Simulation summary

r²SCAN run on B2 PdLi (remark: without LO-TO splitting) finished: highest Γ-point phonon frequency = 385 1/cm
GGA-PBE run on perovskite YCrO₃, -1% equibiaxial strain in (100) (remark: not the ground state) finished: hole eff. mass (directional harmonic avg.) = 2.402 m_0, maximum atom-resolved spin moment = 2.752 μB, strain energy = 2.234 meV atom⁻¹, mean biaxial stress (tension positive) = -3.011 GPa; vs measured: YCrO3 (Pnma): ordered moment = 2.45 μB (for Cr, at 12 K, by neutron diffraction, on a powder)
PBE0@PBE run on NaCl-type BaO, at a pressure of 1 GPa finished: calculated bandgap = 4.26 eV; vs measured: BaO (Fm-3m) at ambient pressure: band gap = 4.2 eV (single crystal)
PBE+D3(BJ) run on In₂SbBi [No. 99], +1.2% equibiaxial strain in (110) (remark: doubtful) finished: electronic density of states near the Fermi level (within about 0.2 eV) = 0.319 states/eV per atom, strain energy = 1.921 meV atom⁻¹
GGA-PBE run on Na₆Cl₅Br [No. 65], -1% equibiaxial strain in (010) finished: electron effective mass = 0.39 m_0
PET-OMat-S (machine-learned potential) run on cubic SrTiO₃, +1.5% equibiaxial strain in (001) finished: strain energy = 5.712 meV atom⁻¹, mean biaxial stress (tension positive) = 4.809 GPa
PET-OMat-S (machine-learned potential) run on NbRuCo₂ [No. 25], +0.5% uniaxial strain parallel to [100] finished: cell volume per atom = 13.1 Å^3/atom
LDA run on Tl [P63/mmc] finished: electronic density of states near the Fermi level (within about 0.2 eV) = 0.393 states/eV per atom, isotropically averaged Drude plasma energy = 7.969 eV, bare in-plane plasma frequency ω_p,ab = 7.454 eV, free-carrier plasma energy in the c direction = 8.910 eV, (ρλ)_avg over directions = 10.66 10⁻¹⁶ Ω m², (ρλ)_ab = 12.20 10⁻¹⁶ Ω m²